DFT results

Experimentally, LaNiO3 (R-3c) has a band gap of 0 eV (a metal, no gap).
Task: estimate the HSEsol result for LaNiO3 [Imma].
Answer: calculated band gap 0.00 eV

Task: estimate the HISS result for C2N2Se [Cmce] (under 4 GPa pressure).
Answer: calculated smallest direct gap 4.825 eV

Q: What does DFT (r2SCAN) give for CrGe2 [P6_222]?
A: The formation energy is 0.24 eV/atom.

Experiment gives YAs (Fm-3m) a volume of 24.21 Å³/atom (diffraction).
Q: What does hybrid DFT (HSE06) give for NaCl-type yttrium arsenide?
A: The volume is 24.5 Å³/atom.

Q: What does MACE-MPA-0 (machine-learned potential) give for ordered EuS0.5Te0.5 [P4/mmm]?
A: The lowest optical phonon at the zone centre (negative if imaginary) is 37.45 cm⁻¹.

Q: What does GW (G0W0 from r2SCAN) give for Ca2O4Zr [I4/mmm]?
A: The calculated band gap is 5.13 eV.

Q: What does MS-B86bl give for AlB2P3 [P6_3mc]?
A: The onset of strong absorption (10 per μm) is 3.149 eV, the reflectance at 589 nm is 29.49 %, the refractive index at 589 nm is 3.372, the extinction coefficient at 589 nm is 0.124, the refractive index at 193 nm is 2.141 and the extinction coefficient at 193 nm is 3.291.

Task: estimate the DFT (r2SCAN) result for AlGaNi3Zn2 [C2/m] (under biaxial strain of -2.4% in the (010) plane).
Answer: volume 12.6 Å³/atom

Q: What does DFT (PBEsol) give for Pb2SSe3Sn2 [P3m1]?
A: The calculated smallest direct gap is 0.585 eV.

Q: What does PBEsol+DMFT give for O4PdPtRb2 [C2] (Amm2 ordered phase)?
A: The largest lasting moment of a d shell in the paramagnet is 0.068 μB, the largest instantaneous moment of a d shell is 0.907 μB and the mass enhancement of the quasiparticles is 1.008.

Task: estimate the SevenNet-l3i5+D3(BJ) (machine-learned potential) result for C46H26Br6N8O12 [P-1] (under 3 GPa pressure).
Answer: volume 9.6 Å³/atom

Q: What does DFT-LDA give for CdSTe2Zn2 [C222] (under biaxial strain of +1% in the (001) plane)?
A: The volume is 23.8 Å³/atom.

Measurements on O4V2Zn (I41/amd) at ambient pressure find an ordered moment of 0.65 μB (for V, 1.8 K, neutron powder diffraction).
Task: estimate the AM05 result for tetragonal spinel O4V2Zn (under 6 GPa pressure).
Answer: density of states within about 0.4 eV of the Fermi level 0.624 states/eV per atom and largest spin moment on one atom 1.416 μB

Q: What does B1WC give for Cd2Mg2SeTe3 [P3m1]?
A: The calculated smallest direct gap is 2.111 eV.

Q: What does TM give for Ba3O9ScSn2 [P-3m1] (remark: doubtful: it includes the strain energy of another functional's geometry)?
A: The formation energy is -2.63 eV/atom.

Q: What does evGW@r2SCAN give for ScGe2BiTe5 [P3m1]?
A: The calculated band gap is 0.98 eV.